- BaAlAuGa2 in Imm2: HSE06 hybrid DFT theoretical electronic band gap 0.0 eV
- Mg3Ta2NbPt6 in Cmmm: HSEsol theoretical electronic band gap 0.0 eV
- alpha-tellurium dioxide, +1.2% uniaxial strain along [100]: HSE06 hybrid DFT theoretical electronic band gap 4.2 eV [experiment: unstrained TeO2 (P43212): band gap 3.69 eV (powder, 295 K, diffuse reflectance)]
- In4PAs2Sb in R3m: HISS+SOC theoretical electronic band gap 0.0 eV
- Ca3Mg3Ge2O2 in Fmm2: HSE06 hybrid DFT theoretical electronic band gap 0.0 eV
- Ga6AsSb5 in Pmm2: HSE06 hybrid DFT theoretical electronic band gap 0.7 eV
- Sc3Al2N5 in R-3m, +2% biaxial strain in the (0001) plane: DFT-LDA theoretical electronic band gap 0.3 eV
- TiMoGe2Si2 in Amm2, -1% uniaxial strain along [001]: DFT (PBEsol) theoretical electronic band gap 0.0 eV
- LaV2CoIr in Cmcm: HSE06 hybrid DFT theoretical electronic band gap 0.0 eV
- TiGe3O8 in P2/m: DFT-LDA theoretical electronic band gap 1.1 eV
- CdZn4S5 in R3m: HSE06 hybrid DFT theoretical electronic band gap 2.7 eV [experiment: CdZn4S5 (alloy, F-43m): band gap 3.25 eV (film, 190 nm, optical absorption)]
- Cd4SiGeO8 in F-43m: HSE06 hybrid DFT theoretical electronic band gap 2.6 eV
- BeInAlTe4 in I-4: r2SCAN meta-GGA theoretical electronic band gap 1.3 eV
- Rb2CdGeS4 in I-4: AM05 theoretical electronic band gap 2.2 eV
- InGaAsBi in P3m1: HSE06 hybrid DFT theoretical electronic band gap 0.0 eV
- monoclinic yttrium niobate: HSE06 hybrid DFT theoretical electronic band gap 5.2 eV [experiment: optical gap 4.3 eV (luminescence excitation spectrum)]
- NaAgF2 in P21/m, +2% uniaxial strain along [100], other dimensions held: PBEsol+D3(BJ)+SOC theoretical electronic band gap 0.7 eV
- HgMg3TeSe3 in Amm2: HSE06 hybrid DFT theoretical electronic band gap 1.6 eV
- SO3 (sulphur trioxide) in P21/c, +1.5% biaxial strain in the (001) plane: rVV10 theoretical electronic band gap 4.7 eV
- SrCaBr2 in R-3m, -1.5% uniaxial strain along [1-100]: BLYP theoretical electronic band gap 0.0 eV
- Ba2AlTaO6 in Fm-3m, at 15 GPa: HSE06 hybrid DFT theoretical electronic band gap 4.9 eV
- AgAuCuNbTe4 in P222: r²SCAN+SOC theoretical electronic band gap 0.9 eV
- AlNi4Sb in F-43m, on the lattice of MgNi4Sb: HSE06 hybrid DFT theoretical electronic band gap 0.0 eV
- antifluorite lithium sulfide: DFT-LDA theoretical electronic band gap 3.1 eV